Computed values

monoclinic ordered Hf0.5Zr0.5S2 in C2/m, no. 12, 2D sheet, thickness of 2 layers
functional: HSE06
calculated direct band gap: 1.849 eV

BiSbSe2Te in R-3m, sheet, 1 layer
functional: PBE+D3(BJ)
calculated direct band gap: 1.234 eV
experimental value: bulk BiSbSe2Te (alloy, R-3m): band gap 0.16 eV (300 K, onset of infrared transmittance)

rhombohedral perovskite AlBiO3
functional: r2SCAN
calculated direct band gap: 3.469 eV

monoclinic SnHfS4 in P2/m, no. 10, 2D sheet, thickness of 2 layers
functional: HSE06
calculated direct band gap: 1.797 eV

B1 lead sulphide
functional: PBE
calculated direct band gap: 0.475 eV
experimental value: smallest direct gap 0.41 eV (rocksalt, 300 K)

monoclinic ZnCd2Cl6 in C2/m, no. 12, 2D sheet, thickness of 2 layers
functional: HSE06@PBE
calculated direct band gap: 5.160 eV

zincblende boron monophosphide in F-43m, no. 216
functional: HSE06
calculated direct band gap: 4.347 eV
experimental value: BP (F-43m): smallest direct gap 4.25 eV (film, photo- and electroreflectance)

(11-20) rhombohedral ordered In0.5Al0.5N surface in R3m, no. 160, 9.9 Å thick layer
functional: HSE06@PBE
calculated direct band gap: 2.026 eV
experimental value: In0.5Al0.5N (alloy, wurtzite, P63mc): optical gap 2.56 eV (film, sputtered on sapphire, degenerate n-type 10^20-10^21 cm-3, Burstein-Moss shifted)

muriate of potash (KCl), thin film exposing the (110) face, around 11 Å in thickness
functional: PBE0@PBE
calculated direct band gap: 6.304 eV

cubic caesium hexafluorosilicate (Cs2SiF6) in Fm-3m, no. 225, (110)-oriented surface, 12.5 Å thick layer
functional: r2SCAN+rVV10
calculated direct band gap: 7.463 eV

monoclinic germanium monoarsenide
functional: HSE06@PBE
calculated direct band gap: 0.752 eV
experimental value: band gap 0.8 eV (monoclinic layered, single crystal, 77 K, scanning tunnelling spectroscopy)

BiSbTe3 in C2/m
functional: HSE06@PBE
calculated direct band gap: 0.545 eV

(010) monoclinic ordered HgS0.5Se0.5 surface in Cm, no. 8, 6.4 Å thick layer
functional: PBEsol
calculated direct band gap: 1.207 eV

indium monoarsenide (InAs), thin film exposing the (110) face, around 9 Å in thickness
functional: HSE06@PBE
calculated direct band gap: 1.402 eV

InScYN3, thin film exposing the (010) face, approximately 7 Å thick, indexed in the ordered unit cell, with Bi on the outermost Y sites
functional: HSEsol
calculated direct band gap: 1.246 eV

monoclinic ordered W0.5Mo0.5S2 in Cm, no. 8
functional: HSE06
calculated direct band gap: 2.188 eV
experimental value: W0.5Mo0.5S2 (alloy, P63/mmc): smallest direct gap 1.92 eV (80 K, reflectance)